Calculated properties

r2SCAN predicts that Sr2MnSbO6 (space group Fm-3m) has an average volume per atom of 12 Å3/atom.

r2SCAN gives LuMn6Al6 (space group Imm2) an average volume per atom of 15 Å3/atom.

r2SCAN gives LiAg2RhF6 (space group R-3) an average volume per atom of 12 Å3/atom.

PBE predicts that Be3BN3 (space group P6_3/mmc) has an average volume per atom of 8 Å3/atom.

PBE predicts that Ba2MgMnO6 (space group Fm-3m) has an average volume per atom of 13 Å3/atom.

r²SCAN+rVV10 predicts that CaRhP (space group P6_3/mmc) has an average volume per atom of 19 Å3/atom.

optB86b-vdW predicts that beta-AgBiSe2 has an average volume per atom of 25 Å3/atom. Experimentally, it has a volume of 24.77 Å³/atom (diffraction).

r2SCAN gives NaReN2 (space group R-3m) an average volume per atom of 11 Å3/atom.

HSE06 predicts that BaSrPb (space group Pnma) has an average volume per atom of 43 Å3/atom.

PBE gives SrSnN2 (space group I-42d) an average volume per atom of 18 Å3/atom.

r2SCAN gives NaPdPtZn3 (space group C222_1) an average volume per atom of 18 Å3/atom.

vdW-DF3-opt2 gives HfO2 (space group P-3m1) an average volume per atom of 14 Å3/atom. In experiments on HfO2 (P21/c), the volume is 11.53 Å³/atom (diffraction).

PBE gives ReGa2Ge (space group P42/mnm) an average volume per atom of 19 Å3/atom.

PBE gives double perovskite Sr2HoRuO6 an average volume per atom of 14 Å3/atom. As measured, it has a volume of 13.62 Å³/atom (diffraction).

PBE predicts that LaB3O6 (space group R3) (non-spin-polarized) has an average volume per atom of 9 Å3/atom. In experiments on LaB3O6 (C2/c), the volume is 10.60 Å³/atom (diffraction).

PBE predicts that KYF4 (space group I4_1/amd) has an average volume per atom of 16 Å3/atom. Experiment gives KYF4 (P32) a volume of 15.83 Å³/atom (293 K, diffraction).

r²SCAN+U predicts that CsMoBr3 (space group C2/c) has an average volume per atom of 36 Å3/atom.

r2SCAN predicts that Y2PtTl (space group Fm-3m) has an average volume per atom of 24 Å3/atom.

r2SCAN gives Gd2LuGaO6 (space group Cmc2_1) an average volume per atom of 13 Å3/atom.

r2SCAN gives Ta3Co8Si3 (space group Fm-3m) (non-spin-polarized) an average volume per atom of 12 Å3/atom.

r2SCAN gives CaPtCd2 (space group Cmcm) an average volume per atom of 22 Å3/atom.

r2SCAN predicts that CaFe2S4 (space group Pmna) has an average volume per atom of 24 Å3/atom.

r2SCAN gives KLaAl4Si4 (space group P-3m1) (non-spin-polarized) an average volume per atom of 23 Å3/atom.

r2SCAN gives KAgAu2S2 (space group P-3m1) an average volume per atom of 27 Å3/atom.

PBE predicts that La2LuYO6 (space group P21/c) has an average volume per atom of 15 Å3/atom.

r2SCAN gives LiCuMnS2 (space group Pccm) an average volume per atom of 18 Å3/atom.

HSE06+D3 gives KAuCO3 (space group Pmma) an average volume per atom of 15 Å3/atom.

r²SCAN+rVV10 predicts that Sr3AsF3 (space group Pm-3m) has an average volume per atom of 26 Å3/atom.

PBE predicts that NiAlGe (space group F-43m) has an average volume per atom of 15 Å3/atom.

PBEsol gives ThRhGe (space group Pnma) an average volume per atom of 20 Å3/atom.

r2SCAN predicts that GdPtAl (space group Pnma) has an average volume per atom of 20 Å3/atom.

PBE predicts that Li2MnSiO4 (space group Cmc2_1) has an average volume per atom of 11 Å3/atom. Experiment gives Li2MnSiO4 (Pmn21) a volume of 10.52 Å³/atom (295 K, diffraction).